| Formula | Space group | Case | Functional | Result | experimental value |
|---|---|---|---|---|---|
| CuI, doped with 10^16 cm⁻³ Zn, grown at 350 °C with anion share 0.69 | - | - | HSE (33% exact exchange) with PBEsol spin-orbit shift | acceptor energy level 0.150 eV | - |
| α-tantalum hemicarbide(01$\bar{1}$2) | P$\bar{3}$m1, #164 | - | DFT (PBE) | specific surface energy 2.95 J/m^2 | - |
| ClScSe | Pmmn, #59 | - | HSE06 hybrid DFT | calculated E$_{gap}$ 2.26 eV | - |
| Ac$_{3}$Li$_{2}$Rh$_{7}$(001) | Cm, #8 | another cut | r2SCAN meta-GGA | specific surface energy 1.13 J/m^2 | - |
| BaPd$_{2}$Si | Cmcm, #63 | - | r2SCAN meta-GGA | cell volume per atom 21.8 Å3/atom | - |
| EuGaGeH | P3m1, #156 | - | r2SCAN meta-GGA | magnetization M 1.75 μB per atom | - |
| Ga$_{3}$NTh(001) | P4/nmm, #129 | - | RPBE | RPBE energy barrier for dissociative chemisorption of H$_{2}$(g) 0.11 eV; RPBE dissociative adsorption energy of H$_{2}$ (adjacent fragments) -0.95 eV | - |
| CuKSc$_{2}$Te$_{4}$ | P2/m, #10 | - | r2SCAN meta-GGA | magnetization M 0.00 μB per atom | - |
| zirconium(IV) nitride | P2/m, #10 | - | r2SCAN meta-GGA | magnetization M 0.00 μB per atom | - |
| KNa3Th2P4 | P-3m1 | - | r2SCAN meta-GGA | cell volume per atom 26.7 Å3/atom | - |
| Cs$_{4}$H$_{2}$Mo$_{3}$O$_{12}$ | Fdd2, #43 | - | r2SCAN meta-GGA | formation energy from the elements -2.06 eV atom⁻¹ | - |
| MgCl2 | P42/nmc | (001) surface | r2SCAN+rVV10 | valence band maximum below the vacuum level 8.35 eV | - |
| BiCa$_{2}$I | C2/m, #12 | H at an interstitial site (H$_\text{i}$) | the study of a defect (r2SCAN+rVV10, against HSE06's band edges) | formation energy of H_i⁺ at the VBM 0.78 eV; E$_{form}$ (mid-gap Fermi level, growth conditions favoring the defect) 1.21 eV | - |
| Na2LiAu3 | P63/mmc | (0001) surface | RPBE | N adsorption energy (RPBE) 2.34 eV | - |
| Ca$_{2}$N$_{2}$Zn | I4/mmm, #139 | - | r2SCAN meta-GGA | formation energy from the elements -0.87 eV atom⁻¹ | formation enthalpy = -379 kJ/mol (298 K, calorimetry) |
| Si: silicon with 3 B and 1 Ga added, and 3 Si removed, structure 0ba575 | - | - | PBEsol | E − E$_{initial}$ -0.42 eV | - |